When a La-on-Hf substitution (6-fold site) in monoclinic Ca4Hf4O11 (calcium hafnium oxide) [Pm, #6] (1 of 8 replaced) is calculated with DFT-HSE06, the computed largest energy gap near the Fermi level is 2.824 eV, the computed ε(lowest unoccupied) − ε(highest occupied) is 1.388 eV, the net spin magnetisation per cell is 1 Bohr magnetons and the highest spin magnetic moment among all atomic sites is 0.034 Bohr magnetons.
Measurements on InGaO3 (β-Ga2O3 type, C2/m) find a band gap of 3.3 eV (approximate). When hexagonal InGaO3 [P63/mmc] is calculated with B3LYP, the computed largest energy gap near the Fermi level is 3.398 eV and the computed ε(lowest unoccupied) − ε(highest occupied) is 3.398 eV.
When a neutral Sn-on-Si antisite (site 2 of 4) in SnSiGe2 [Cm] (32-atom cell) is calculated with r²SCAN0, the computed largest energy gap near the Fermi level is 1.342 eV and the computed ε(lowest unoccupied) − ε(highest occupied) is 1.342 eV.
When a Cu-on-Zn substitution (site 2 of 2) in tetragonal BeZn4S5 (beryllium zinc sulfide) [I-4m2, #119] (1 of 20 replaced) is calculated with HISS, the computed largest energy gap near the Fermi level is 2.779 eV, the computed ε(lowest unoccupied) − ε(highest occupied) is 1.461 eV, the net spin magnetisation per cell is 1 Bohr magnetons and the highest spin magnetic moment among all atomic sites is 0.587 Bohr magnetons.
When neutral S on the Hf site in orthorhombic YAgHfS4 (yttrium silver hafnium sulfide) [Imma, #74] (supercell of 28 atoms) is calculated with DFT-PBEsol, the computed largest energy gap near the Fermi level is 0.374 eV and the computed ε(lowest unoccupied) − ε(highest occupied) is 0.374 eV.
Experimentally, undoped Sb2S3 (stibnite, Pnma) has a band gap of 1.72 eV. When an As-on-S substitution (3-fold site) in stibnite (Sb2S3) (1 of 24 replaced) is calculated with HSE06+D3(BJ), the computed largest energy gap near the Fermi level is 1.431 eV and the computed ε(lowest unoccupied) − ε(highest occupied) is 0.000 eV.
We ran DFT-HSE06 on Sb substituting for Sn in K2SnHfSe4 [P2/m] (1 in 4) and found that its computed largest energy gap near the Fermi level is 0.780 eV and its computed ε(lowest unoccupied) − ε(highest occupied) is 0.000 eV.
We ran DFT-HSE06 on N substituting for P in K3CaHP2O8 [C2/m] (1 in 8) (remark: doubtful: the cell isn't fully relaxed) and found that its computed largest energy gap near the Fermi level is 6.606 eV and its computed ε(lowest unoccupied) − ε(highest occupied) is 6.606 eV.
In experiments on undoped Sr2CoB2O6 (C2/m), the band gap is 3.5 eV (powder, UV-vis diffuse reflectance). We ran DFT-HSE06 on a Lu-on-Sr substitution in monoclinic Sr2CoB2O6 [C2/m, #12] (1 of 6 replaced) (remark: not the ground state; doubtful) and found that its computed largest energy gap near the Fermi level is 1.873 eV.
We ran DFT-HSE06 on neutral As on the Al site (site 5 of 5) in rhombohedral Al5As3Sb2 [R3m, #160] (supercell of 40 atoms) and found that its computed largest energy gap near the Fermi level is 0.541 eV and its computed ε(lowest unoccupied) − ε(highest occupied) is 0.541 eV.
Measurements on undoped BaZrO3 (cubic perovskite, Pm-3m) find a band gap of 5.33 eV. We ran r²SCAN+SOC on a Ca-on-Zr substitution in tetragonal BaZrO3 (barium zirconium oxide) [I4/mcm, #140] (with 25% calcium) and found that its computed largest energy gap near the Fermi level is 3.618 eV and its computed ε(lowest unoccupied) − ε(highest occupied) is 0.000 eV.
When a Cs-on-Rb substitution in orthorhombic RbCdZrF7 (rubidium cadmium zirconium fluoride) [Cmcm, #63] (1 of 4 replaced) is calculated with DFT-HSE06, the computed largest energy gap near the Fermi level is 7.421 eV and the computed ε(lowest unoccupied) − ε(highest occupied) is 7.421 eV.
We ran DFT-HSE06 on the neutral F self-interstitial in tetragonal Tl2CrFeF6 (thallium chromium iron fluoride) [I4/mmm, #139] (supercell of 30 atoms) and found that its computed largest energy gap near the Fermi level is 1.999 eV, its computed ε(lowest unoccupied) − ε(highest occupied) is 1.999 eV, its net spin magnetisation per cell is 23 Bohr magnetons and its highest spin magnetic moment among all atomic sites is 3.738 Bohr magnetons.
Measurements on undoped YVO4 (I41/amd) find an optical gap of 4.0 eV (approximate absorption edge). We ran DFT-HSE06 on Cr substituting for V in YVO4 [I41/amd] (1 in 8) (remark: doubtful) and found that its computed largest energy gap near the Fermi level is 2.387 eV.
When neutral Pd on the Bi site in tetragonal intermetallic Ti2Pd2GaBi [I-42d, #122] (supercell of 24 atoms) is calculated with DFT-r2SCAN, the computed largest energy gap near the Fermi level is 0.283 eV and the computed ε(lowest unoccupied) − ε(highest occupied) is 0.000 eV.
When NiMoO4 (C2/m) is measured, the band gap is 2.2 eV. When alpha-NiMoO4 is calculated with Hartree-Fock, the computed largest energy gap near the Fermi level is 13.45 eV and the computed ε(lowest unoccupied) − ε(highest occupied) is 13.45 eV.